compound	symmetry	system	theory	calculated energy gap [eV]	experimental value
Al2GaIn3Se4Te2	-	freestanding sheet, uniaxial ε = +3% along the shortest lattice translation	PBE0@PBE	2.9	-
BGaN2	Pmm2	-	PBE0@PBE	4.1	-
elpasolite Cl6Cs2LaLi	Fm-3m	pressure: 4 GPa	DFT-PBE	5.0	-
antiferrodistortive O3SrTi	-	ε_[001] = +2%, uniaxial	HSE06+D3(BJ)-ATM	3.5	unstrained O3SrTi (perovskite, I4/mcm): band gap = 3.22 eV (single crystal, 8 K, photoluminescence)